{"compound": "Heusler TiRu2Sn", "space_group": "Fm-3m", "method": "HSEsol", "remark": "without LO-TO splitting", "highest zone-center phonon frequency [cm⁻¹]": 248}
{"compound": "Y2ZnPd3", "space_group": "R-3m", "method": "HSE06", "remark": "without LO-TO splitting", "highest zone-center phonon frequency [cm⁻¹]": 249}
{"compound": "rhombohedral Sb2Te3", "system": "+1.6% strain applied along the [1-100] axis", "method": "LDA", "volume [Å³ per atom]": 31.5, "lab value": "unstrained Sb2Te3 (R-3m): volume 31.97 Å³/atom (302 K, diffraction)"}
{"compound": "K2SCl4I2", "space_group": "I4/m", "method": "PBEsol", "mean electronic relative permittivity": 4.966, "long-wavelength refractive index (mean over directions)": 2.228}
{"compound": "La2InFeO6", "space_group": "R-3", "method": "HSE06", "remark": "not the ground state; without LO-TO splitting", "highest zone-center phonon frequency [cm⁻¹]": 678}
{"compound": "MgGeAs2", "space_group": "Pna2_1", "method": "PBEsol", "remark": "without LO-TO splitting", "highest zone-center phonon frequency [cm⁻¹]": 289}
{"compound": "GeHgSeTe", "space_group": "P-6m2", "method": "LDA", "density of states within about 0.2 eV of the Fermi level [states/eV per atom]": 0.082}
{"compound": "PdNiBi", "space_group": "P-62m", "method": "r2SCAN", "remark": "doubtful", "density of states within about 0.2 eV of the Fermi level [states/eV per atom]": 0.447}
{"compound": "Ti2CSi MAX phase", "system": "+1.5% (0001) biaxial strain", "method": "HISS", "volume [Å³ per atom]": 12.8}
{"compound": "Au2CdSiSeTe3", "space_group": "Cm", "method": "HSE06", "calculated band gap [eV]": 0.51}
{"compound": "Ta2Nb3TiC6", "space_group": "P3m1", "method": "HSE06", "calculated band gap [eV]": 0.00}
{"compound": "Ga5AlP4As2", "space_group": "P3m1", "method": "PBEsol", "lowest optical phonon at the zone centre (negative if imaginary) [cm⁻¹]": 41.28}